Calculated properties

- ZnSnMg$_4$O$_6$ (P-3m1): PBEsol (remark: without LO-TO splitting) highest zone-center phonon 631 cm-1
- InAu2Sb (R-3m), +2.4% uniaxial strain along [1-100], other dimensions held: r2SCAN (remark: without LO-TO splitting) highest zone-center phonon 112 cm-1
- SnGaCo (F-43m): r2SCAN (remark: without LO-TO splitting) highest zone-center phonon 209 cm-1
- Rb2VCl3F (Immm): MACE-MPA-0 (machine-learned potential) (remark: not the ground state; without LO-TO splitting) highest zone-center phonon 326 cm-1
- HgZn$_2$AgMg$_2$ (C2/m), biaxially strained by +2.25% in the (001) plane: PET-OMat-S (machine-learned potential) (remark: without LO-TO splitting) highest zone-center phonon 231 cm-1
- Pt$_2$TiHfCa (I-4m2): PET-OMAD-S (machine-learned potential) (remark: without LO-TO splitting) highest zone-center phonon 248 cm-1
- magnesium metavanadate (C2/m): MACE-MPA-0 (machine-learned potential) (remark: without LO-TO splitting) highest zone-center phonon 991 cm-1 [measured: highest zone-centre phonon 922 cm⁻¹ (monoclinic brannerite-type, powder, 300 K, Raman)]
- AlGa$_2$ZnCa (I-4m2), (001) biaxial strain, ε$_∥$ = +3%, ε$_⊥$ = 0: HSE06 (remark: without LO-TO splitting) highest zone-center phonon 255 cm-1
- silicon dioxide (Ibam), biaxially strained by -3.6% in the (010) plane: PBEsol (remark: without LO-TO splitting) highest zone-center phonon 1216 cm-1 [measured: unstrained SiO2 (rutile (stishovite), P42/mnm): highest zone-centre phonon 967 cm⁻¹ (Raman scattering)]
- BiTaNa$_2$O$_6$ (R3), biaxially strained by +1.6% in the (0001) plane: PBEsol (remark: without LO-TO splitting) highest zone-center phonon 785 cm-1
- GaAl$_2$Zn$_6$V$_3$ (C2/m): PBEsol (remark: without LO-TO splitting) highest zone-center phonon 354 cm-1
- Al$_4$InP$_3$As$_2$ (Imm2): PBEsol (remark: without LO-TO splitting) highest zone-center phonon 438 cm-1